[r2SCAN meta-GGA] Zr2N2O (C2/m, monoclinic): average volume per atom = 12.2 Å3/atom
[PET-OMat-S (machine-learned potential)] NiIr7 (C2/m, monoclinic), biaxial ε∥ = +2.4%, (100) plane: average volume per atom = 14.6 Å3/atom
[r2SCAN meta-GGA] Hf4CN2 (I-4m2), -0.75% uniaxial strain along [110]: average volume per atom = 13.5 Å3/atom
[SevenNet-l3i5 (machine-learned potential)] rhombohedral CsGeCl3 (R3m, rhombohedral), biaxial ε∥ = -0.75%, (0001) plane: average volume per atom = 34.4 Å3/atom
[r2SCAN meta-GGA] FeNaK3Cl6 (R-3m, rhombohedral): average volume per atom = 28.8 Å3/atom [experiment: FeNaK3Cl6 (R-3c): volume = 25.66 Å³/atom (84 K, diffraction)]
[GGA-PBEsol] tetragonal GeO2, at a pressure of 10 GPa: average volume per atom = 9.1 Å3/atom [experiment: GeO2 (P42/mnm) at ambient pressure: volume = 9.26 Å³/atom (diffraction)]
[MS2] Sn3Si (P-4m2), +1.6% uniaxial strain along [110]: average volume per atom = 31.0 Å3/atom
[r2SCAN meta-GGA] TaP (I41md): average volume per atom = 15.8 Å3/atom
[PET-OMat-S (machine-learned potential)] GaBP2 (P3m1, trigonal): average volume per atom = 16.0 Å3/atom
[GGA-PBEsol] Pb2Mg2Ba (P4/nmm, tetragonal), biaxial ε∥ = +1.5%, (001) plane: average volume per atom = 30.2 Å3/atom [experiment: unstrained Pb2Mg2Ba (P4/nmm): volume = 30.27 Å³/atom (diffraction)]
[PET-MAD-S 1.6+D3(BJ) (machine-learned potential)] W2SSe3 (P3m1, trigonal): average volume per atom = 20.0 Å3/atom
[PW91] Sn4SiGe3 (Cm, monoclinic), biaxial ε∥ = -3%, (001) plane: average volume per atom = 28.5 Å3/atom
[PET-OMat-S (machine-learned potential)] Sn2CGe (P-4m2, tetragonal), at a pressure of 4 GPa: average volume per atom = 21.5 Å3/atom
[GGA-PBEsol] AgCuAl (P3m1): average volume per atom = 14.5 Å3/atom
[MACE-MPA-0 (machine-learned potential)] AuIn4 (Ccce), +0.75% biaxial strain in the (001) plane: average volume per atom = 25.8 Å3/atom
[PET-OMat-S+D3(BJ) (machine-learned potential)] Ga4SeS3 (P-6m2): average volume per atom = 22.2 Å3/atom
[GGA-PBEsol] ScBi2FeO6 (R3), +2.25% biaxial strain in the (0001) plane (remark: not the ground state): average volume per atom = 13.3 Å3/atom
[GGA-PBEsol] ZrZn2In (P4/mmm): average volume per atom = 17.7 Å3/atom
[r2SCAN meta-GGA] TlAgLu2 (Fm-3m, cubic), at a pressure of 3 GPa: average volume per atom = 23.0 Å3/atom
[PBE+D3(BJ)] Cd2SbBr (P3m1, trigonal), at a pressure of 4 GPa: average volume per atom = 27.3 Å3/atom
[r2SCAN meta-GGA] alpha-AlF3 (R-3c): average volume per atom = 10.7 Å3/atom [experiment: volume = 10.92 Å³/atom (diffraction)]
[GGA-PBEsol] W3ZrSi4 (Pmm2, orthorhombic): average volume per atom = 15.3 Å3/atom
[PBE+U] Co4Ta2O9 (P-3c1): average volume per atom = 11.2 Å3/atom
[SevenNet-l3i5 (machine-learned potential)] Al4GaInN6 (Cm, monoclinic): average volume per atom = 11.6 Å3/atom
[GGA-PBE] InTi2C MAX phase: average volume per atom = 15.3 Å3/atom
[GGA-PBE] akimotoite (MgSiO3) (R-3, rhombohedral), biaxial ε∥ = +1.5%, (0001) plane: average volume per atom = 9.3 Å3/atom [experiment: unstrained MgSiO3 (R-3): volume = 8.75 Å³/atom (diffraction)]
[WC] AuHf2 (I4/mmm, tetragonal), biaxial ε∥ = +3%, (001) plane: average volume per atom = 20.4 Å3/atom [experiment: unstrained AuHf2 (I4/mmm): volume = 20.19 Å³/atom (diffraction)]
[vdW-DF-C09] Ga5As4Sb (R3m): average volume per atom = 24.6 Å3/atom
[DFT-LDA] SnGeSSe (R3m): average volume per atom = 22.3 Å3/atom
[MACE-MPA-0 (machine-learned potential)] ZnCdSSe (P3m1, trigonal), biaxial ε∥ = -1.5%, (11-20) plane: average volume per atom = 24.6 Å3/atom
[GGA-PBE] AsTe (Fm-3m, cubic), uniaxial strain ∥ [111]: +0.8%: average volume per atom = 26.0 Å3/atom
[PET-OMAD-S (machine-learned potential)] InGa2Sb3 (Imm2): average volume per atom = 30.4 Å3/atom